Simulation summary

| compound | symmetry | system | theory | remark | result | experiment |
|---|---|---|---|---|---|---|
| Cu2FeNiO4 | P2/c | - | PBE+U | - | magnetic moment 0.75 μB/atom | - |
| VNbC₂ | #187 | - | DFT (PBE) | - | formation energy -0.13 eV/atom | - |
| CrFeNiZn | P4mm | - | r2SCAN meta-GGA | doubtful: it includes the strain energy of another functional's geometry | formation energy 0.14 eV/atom | - |
| Ba₂CaFeO₄ | #47 | - | SevenNet-0 (machine-learned potential) | without LO-TO splitting | highest phonon wavenumber at q = 0 (without LO–TO splitting) 519 cm⁻¹ | - |
| CeOTe | F-43m | - | MACE-MPA-0 (machine-learned potential) | - | frequency of the lowest Γ-point optical mode (negative values denote imaginary frequencies) -136.9 cm⁻¹ | - |
| Sn₃ZnO₄ | #160 | at a pressure of 2 GPa | rev-vdW-DF2 | - | orientationally averaged effective hole mass (harmonic average) 1.302 mₑ | - |
| InSbTe₃ | - | two-dimensional (2D) nanosheet, biaxially strained in plane by +1% | SevenNet-l3i5 (machine-learned potential) | - | strain-induced change in total energy 1.109 meV/atom; mean in-plane stress (σxx + σyy)/2 (negative in compression) 0.548 N/m | - |
| NaLa2FeO6 | R-3 | +2% biaxial strain in the (11-20) plane, other dimensions held | DFT (PBEsol) | - | mean nearest-neighbour (NN) spacing 1.999 Å; shortest bond length from Na to its first coordination sphere 2.242 Å; distance from sodium to the furthest atom in its first coordination sphere 2.272 Å | - |
| Ga₂Al₂BP₅ | #160 | - | DFT (PBE) | - | orientationally averaged effective hole mass (harmonic average) 0.279 mₑ | - |
| MoZrN₂ | #123 | - | SCAN | - | electronic density of states near the Fermi level (within about 0.2 eV) 0.634 states/eV per atom; average band velocity magnitude at EF 5.037 10⁵ m/s | - |
| Ti₃PtSi₄ | #6 | - | MS2 | doubtful: it includes the strain energy of another functional's geometry | formation energy -0.49 eV/atom | - |
| Cd₆ZnSTe₆ | #8 | (100) in-plane biaxial strain of +1% | HSE06@PBE | - | calculated minimum vertical band gap 1.388 eV | - |
| body-centered tetragonal Sn | #139 | +2.4% biaxial strain in (110), no Poisson relaxation | DFT (PBEsol) | doubtful | strain-induced change in total energy 10.86 meV/atom | - |
| TiSiO₄ | #65 | at a pressure of 5 GPa | DFT (PBEsol) | - | calculated band gap Eg 1.04 eV | - |
| LaAgV₂O₆ | #123 | - | DFT (PBE) | doubtful | spin polarization near EF 81.53 % | - |
| CaMg2Sb2 | P-3m1 | +1% uniaxial strain along [11-20], other dimensions held | GW (G₀W₀@LDA) | - | calculated minimum vertical band gap 1.861 eV | - |
| V₆SiAs | #200 | -1.5% strain applied along the [001] axis | PET-OMAD-S (machine-learned potential) | - | strain-induced change in total energy 2.409 meV/atom; uniaxial stress (tension positive) -4.148 GPa | - |
| CaMnO₃ | #148 | - | r2SCAN meta-GGA | - | calculated minimum vertical band gap 2.470 eV | CaMnO3 (Pnma): optical gap 1.55 eV (at room temperature, from the onset of optical conductivity) |
| SiGe | #51 | +3% biaxial strain in (010), no Poisson relaxation | GFN1-xTB (tight binding) | without LO-TO splitting | highest phonon wavenumber at q = 0 (without LO–TO splitting) 364 cm⁻¹ | Si0.5Ge0.5 (diamond-type random alloy, Fd-3m): highest zone-centre phonon 490 cm⁻¹ (film, 300 K, Raman scattering) |
| MgCoCr₄O₈ | #216 | - | PBE+U | - | maximum local spin moment 2.960 Bohr magnetons | - |
| La2YLuO6 | P3m1 | -3% biaxial strain in the (0001) plane, other dimensions held | DFT (PBEsol) | doubtful | orientationally averaged effective hole mass (harmonic average) 1.458 mₑ; strain-induced change in total energy 33.39 meV/atom | - |
| Zr2Nb3C2N3 | R3m | -2% biaxial strain in the (11-20) plane | PET-OMat-S (machine-learned potential) | - | volume per atom 11.4 Å³/atom | - |
| AsTaO₄ | #65 | at a pressure of 3 GPa | HSE06@PBE | - | calculated band gap Eg 1.68 eV | - |
| MoWSe₄ | #164 | uniaxially strained by +2.4% along [11-20], zero transverse strain | PBE+D3(BJ) | - | orientationally averaged effective hole mass (harmonic average) 0.880 mₑ; strain-induced change in total energy 6.231 meV/atom; uniaxial stress (tension positive) 4.192 GPa | - |
| SnF₂Br₂ | #65 | - | rVV10 | - | electron effective mass 0.33 mₑ | - |
| TiSi | #65 | +1% strain applied along the [010] axis | MACE-MPA-0 (machine-learned potential) | - | volume per atom 14.5 Å³/atom | - |
| NaCaLaBr₆ | #149 | - | AM05 | - | elastic constant C13 20.56 GPa; elastic constant C33 30.97 GPa; elastic constant C44 12.90 GPa | - |
| SnBiSbTe₄ | - | two-dimensional (2D) nanosheet | HSE06@PBE | - | calculated band gap Eg 0.86 eV | - |
| sinoite (Si₂N₂O) | - | -4.5% biaxial strain in (010), no Poisson relaxation | PET-OMat-S (machine-learned potential) | - | strain-induced change in total energy 51.29 meV/atom; average in-plane normal stress (+ tensile, − compressive) -15.38 GPa | - |
| LaLuTaNbO₈ | #3 | (010) in-plane biaxial strain of +1% | r2SCAN meta-GGA | - | orientationally averaged effective hole mass (harmonic average) 1.957 mₑ; strain-induced change in total energy 2.279 meV/atom; average in-plane normal stress (+ tensile, − compressive) 3.114 GPa | - |
| cubic ScN | - | - | MACE-MPA-0 (machine-learned potential) | - | bulk elastic modulus 191 GPa | bulk modulus 221 GPa (powder, synchrotron XRD in a diamond anvil cell to 53.9 GPa) |
| NiAs-type MoN | #194 | - | PBE+D3(BJ) | - | formation energy -0.52 eV/atom | MoN (phase not stated): formation enthalpy -70 kJ/mol |